Ca12Bi4N3Se (Im-3m) | r²SCAN+rVV10 | interband ε2 (3 eV): 9.9 | interband ε2 (5 eV): 6.6
tetragonal Ga4Cu3PtSr2 (P-4m2) | DFT (r2SCAN) | states at Fermi level with spin-orbit coupling: 0.44 per eV per atom
tetragonal GaZn4Ti5 (P4/mmm) | DFT (r2SCAN) | magnetic moment: 0.27 μB/atom
monoclinic AlSc2Na3Se6 (C2/m) | r²SCAN shifted to the HSE06 gap | refractive index at long wavelengths: 2.48 | electronic permittivity: 6.14 | refractive index at 589 nm: 2.70 | birefringence at long wavelengths: 0.202 | birefringence at 589 nm: 0.324 | onset of direct absorption at 1 per μm: 2.68 eV
monoclinic AuPt5Pd12 (C2/m) | DFT (r2SCAN) | site moments (Au): 0.06 μB
1T-Gd2CCl2 | r²SCAN+rVV10 | distance to the next valence band of its spin: 0.00 eV
2H-niobium diselenide | r²SCAN+rVV10 | plasma frequency: 1.58 eV | rms Fermi velocity: 2.59 ×10⁵ m/s | resistivity times mean free path: 58.2 ×10⁻¹⁶ Ω m² | lowest plasma frequency: 1.46 eV | highest plasma frequency: 1.64 eV | resistivity times mean free path along best axis: 55.9 ×10⁻¹⁶ Ω m² [experimental value: plasma energy = 1.21 eV (along c, conductivity sum rule to 8)]
monoclinic Au2CaSrBa (C2/m) | DFT (r2SCAN) | states at the Fermi level: 0.50 per eV per atom
Bi2MnBr8 (C2/m) | r²SCAN+U+rVV10 | electron mass (along b): 0.43 m_e | electron mass (at 8° from a): 0.68 m_e | electron mass (at 8° from the normal to the ab plane): 1.5 m_e
Y11Mg9Cu4 (Cmmm) | DFT (r2SCAN) | magnetic moment: 0.00 μB/atom
BaYAgTe3 (Cmcm) | r²SCAN+rVV10 | electron density of states mass: 0.68 m_e | effective density of conduction states at 300 K: 1.4e+19 per cm³ | distance to the next conduction band: 0.22 eV | hole mass: 0.45 m_e | hole density of states mass: 0.50 m_e | effective density of valence states at 300 K: 9e+18 per cm³
tetragonal Al4Ga3Ba2Ge (P-4m2) | DFT (r2SCAN) | unscreened plasma energy of free electrons: 4.60 eV | least unscreened plasma energy over polarisations: 1.74 eV | lowest plasmon: 12.12 eV | sunlight absorbed by an opaque piece: 40 % | daylight through a 10 nm film: 15 % | width of hyperbolic range: 0.16 eV
tetragonal AlPt2Zr2Sb (I-42d) | DFT (r2SCAN) | gap slope with pressure: 12.3 meV/GPa | calculated gap slope with log volume: -1.78 eV | calculated least direct gap slope with log volume: -1.78 eV | hydrostatic bulk modulus: 144 GPa
monoclinic Mn2CdPbBr8 (P2/m) | r²SCAN+U+rVV10 | electron density of states mass: 0.76 m_e | effective density of conduction states at 300 K: 1.6e+19 per cm³ | distance to the next conduction band of its spin: 0.41 eV | hole mass: 1.3 m_e | hole density of states mass: 2.0 m_e | effective density of valence states at 300 K: 7.3e+19 per cm³
tetragonal Ni2SrSb2 (I4/mmm) | DFT (r2SCAN) | interband ε2 (0.5 eV): 26 | interband ε2 (0.75 eV): 14 | interband ε2 (1 eV): 9.7 | interband ε2 (1.25 eV): 17 | interband ε2 (1.5 eV): 15 | interband ε2 (2 eV): 13
monoclinic MnPb2NaCl8 (P2/m) | r²SCAN+U+rVV10 | field gradient Vzz (Na): 0.52 ×10²¹ V/m² | field gradient's asymmetry (Na): 0.04 | quadrupole coupling size (Na): 1.31 MHz | highest NQR line (Na): 0.655 MHz | field gradient Vzz (Pb): -3.20 ×10²¹ V/m² | field gradient's asymmetry (Pb): 0.83
Na4Pa3UN8 (R-3m) | DFT (r2SCAN) | magnetic moment: 0.00 μB/atom
tetragonal Al5Sc4Ca (P4/mmm) | DFT (r2SCAN) | field gradient Vzz (Ca): -0.88 ×10²¹ V/m² | field gradient's asymmetry (Ca): 0.00 | quadrupole coupling size (Ca): 0.872 MHz | highest NQR line (Ca): 0.187 MHz
monoclinic C10H22O4 (P2_1/c) | r²SCAN+rVV10 | energy above hull: 103 meV/atom | cohesive energy: 4.26 eV/atom | density: 1.29 g/cm³
orthorhombic Sn3ZnTi12 (Pmmm) | DFT (r2SCAN) | electrons per atom (filled shells, Ti 3d): 3.0 | band centre from the Fermi level (filled shells, Ti 3d): -1.27 eV | electrons per atom (filled shells, Zn 3d): 9.9 | band centre from the Fermi level (filled shells, Zn 3d): -6.98 eV | electrons per atom (filled shells, Sn 5s): 1.4 | band centre from the Fermi level (filled shells, Sn 5s): -8.36 eV
tetragonal Pt9Mg2Y (P4/mmm) | DFT (r2SCAN) | bulk modulus: 197 GPa
monoclinic lithium iron(III) pyrophosphate (P2_1) | r²SCAN+U | Neel temperature: 31 K | mean field temperature: 44 K | Curie Weiss temperature: -54 K | magnon bandwidth: 5.1 meV | fastest magnon speed: 3.1 km/s | slowest magnon speed: 0.90 km/s [experimental value: Néel temperature = 26.9 K (by ac susceptibility, on a single crystal)]
K2Sc2UTe6 (C2/m) | r²SCAN+rVV10 | formation energy: -1.34 eV/atom
rhombohedral Au4Mg2ScY (R-3m) | DFT (r2SCAN) | permittivity at 633 nm (ε1): -7.4 | permittivity at 633 nm (ε2): 5.9